Computed values

| compound | symmetry | system | experiment | theory | remark | result |
|---|---|---|---|---|---|---|
| Al1 Ta4 W5 | P4/mmm | ε_biax = -1% in the (001) plane | - | r2SCAN meta-GGA | - | average DOS within approximately ±0.2 eV of the Fermi level 0.676 states/eV per atom; energy difference ΔE with respect to the unstrained lattice 4.121 meV atom⁻¹; average in-plane normal stress (+ tensile, − compressive) -3.851 GPa |
| Ni1 Sc1 | Pm-3m | - | formation enthalpy = -89.4 kJ/mol (powder, direct synthesis calorimetry) | HSE06 hybrid DFT | - | E_form -0.5 eV/atom |
| Ba1 Mg1 Se2 | Cmcm | - | - | evGW0@r2SCAN | - | calculated band gap 3.3 eV |
| Hf1 O6 Sn1 Ti1 | P312 | - | - | DFT (PBEsol) | without LO-TO splitting | highest-frequency Γ mode without LO–TO splitting 709 cm⁻¹ |
| In7 Zn2 | P-31m | - | - | vdW-DF-C09 | without LO-TO splitting | highest-frequency Γ mode without LO–TO splitting 141 cm⁻¹ |
| CO2 | C2 | - | CO2 (Pa-3): volume = 14.82 Å³/atom (150 K, diffraction) | DFT (PBEsol) | - | mean atomic volume 9 Å3/atom |
| Ra4BiP3H4 | R3m | - | - | r2SCAN meta-GGA | doubtful | mean high-frequency relative permittivity 6.168; long-wavelength refractive index n_∞ averaged over polarisation directions 2.483 |
| B7 N1 Sb6 | I-4m2 | - | - | DFT-LDA | - | calculated band gap 0.0 eV |
| Ba2 F1 N1 | R-3m | - | - | r2SCAN meta-GGA | - | mean atomic volume 23 Å3/atom |
| Pb5 S2 Se2 Te1 | R3m | -2% uniaxial strain parallel to [0001] | - | MACE-MPA-0 (machine-learned potential) | - | energy difference ΔE with respect to the unstrained lattice 1.395 meV atom⁻¹; uniaxial stress (+ tensile, − compressive) -0.727 GPa |
| Ti2 W5 | R-3m | - | - | DFT (PBEsol) | - | K_0 254 GPa |
| Nb3 Zn1 | Pm-3n | - | - | DFT (PBEsol) | - | E_form 0.0 eV/atom |
| Ti2Se | P63/mmc | - | Ti2Se (Pnnm): volume = 16.46 Å³/atom (diffraction) | r2SCAN+SOC | - | mean atomic volume 18 Å3/atom |
| Ag1 Ca1 Mg1 Y1 | F-43m | - | - | HSE06 hybrid DFT | - | E_form -0.1 eV/atom |
| Al1 As1 In2 P2 | I-4m2 | ε_biax = +1.6% in the (001) plane | - | HSE06 hybrid DFT | - | calculated band gap 1.7 eV |
| As1 In4 P3 | Pm-3m | +2% uniaxial strain parallel to [110] | - | LDA (VWN) | - | average DOS within approximately ±0.2 eV of the Fermi level 0.584 states/eV per atom |
| La2NiSn3 | Pmm2 | on the lattice of La2NiGe3 | - | HSEsol | - | calculated band gap 0.0 eV |
| Cl4 Pb1 Sn1 | P-1 | - | - | TM | - | m_e* 0.70 m0 |
| Ag2 Cu1 Pt3 | P-3m1 | +2% uniaxial strain parallel to [11-20] | - | DFT-LDA | - | average DOS within approximately ±0.2 eV of the Fermi level 0.444 states/eV per atom |
| Ti2InC MAX phase | - | -0.75% uniaxial strain parallel to [0001] | unstrained Ti2InC (P63/mmc): band gap = 0 eV (a metal, no gap) | HSE06 hybrid DFT | - | calculated band gap 0.0 eV |
| Nb1 O2 Sr1 | C2/m | at the lattice parameters of SrVO2 | - | DFT (PBEsol) | - | mean nearest-neighbour (NN) spacing 2.246 Å; average Nb-site bond length (6 nearest neighbors) 2.200 Å |
| F6 Hf1 Zn1 | R-3 | - | - | r2SCAN+D3(BJ) | - | E_form -3.5 eV/atom |
| Nb1 Pd2 Ta1 | P4/mmm | - | - | r2SCAN meta-GGA | - | average DOS within approximately ±0.2 eV of the Fermi level 0.760 states/eV per atom |
| C1 Ca2 Ge2 Os2 | C2/m | at the lattice parameters of Ca2Fe2Ge2C | - | HSE12s | - | calculated band gap 0.0 eV |